Computed values

| Crystal | Symmetry | Theory | Result | experiment |
|---|---|---|---|---|
| monoclinic BaBe2P2O8 | C2/c, No. 15 | r2SCAN, of the electrons alone, at long wavelengths | refractive index 1.621; birefringence 0.010 | BaBe2P2O8 (minjiangite, P6/mmm): refractive index 1.587 (single crystal, at 589 nm, in the basal plane) |
| hexagonal Zr3CoIr2Sn3 intermetallic | P-62m, No. 189 | r2SCAN | density 10.67 g/cm³; energy above competing phases 13 meV/atom; cohesive energy 5.79 eV/atom; states at Fermi level 0.15 per eV per atom | - |
| tetragonal lutetium platinum cadmium antimonide LuPt2CdSb2 | P-4m2, No. 115 | r2SCAN | energy above competing phases 46 meV/atom; states at Fermi level 0.32 per eV per atom | - |
| orthorhombic YCa2OF5 | Imm2, No. 44 | r2SCAN | magnetic moment 0.0 μB per atom | - |
| monoclinic lithium copper oxide LiCuO2 | C2/m, No. 12 | HSE06 | calculated least direct gap 2.77 eV | - |
| hexagonal MoPo2Se2 | P-6m2, No. 187 | r2SCAN+rVV10 | spin polarisation of the current, negative for the minority spin 0.0 %; root-mean-square Fermi velocity 11.47 10⁵ m/s; lowest plasma frequency of any direction 0.67 eV; resistivity times mean free path 15.4 10⁻¹⁶ Ω m²; resistivity times mean free path, along the best axis 10.3 10⁻¹⁶ Ω m²; resistivity times mean free path, along the worst axis 570.6 10⁻¹⁶ Ω m² | - |
| tetragonal thorium iridium silicide ThIr2Si2 | I4/mmm, No. 139 | r2SCAN | magnetic moment 0.0 μB per atom | - |
| cubic PtCdSn intermetallic | F-43m, No. 216 | BEEF-vdW | formation energy -0.4 eV per atom | - |
| cubic barium iridium phosphide BaIrP | P213, No. 198 | PBEsol | product of λ and the phonons' mean square energy 206 meV²; logarithmic mean energy of the phonons that couple 16.6 meV | - |
| trigonal cesium vanadium oxide Cs3V5O14 | P31m, No. 157 | r2SCAN | calculated band gap 2.4 eV | - |
| orthorhombic platinum germanide PtGe2 | Pnnm, No. 58 | r2SCAN | volume 18 Å³ per atom | volume 17.39 Å³/atom (diffraction) |
| hexagonal Cu3Se2S | P-6m2, No. 187 | r2SCAN | volume 19 Å³ per atom | - |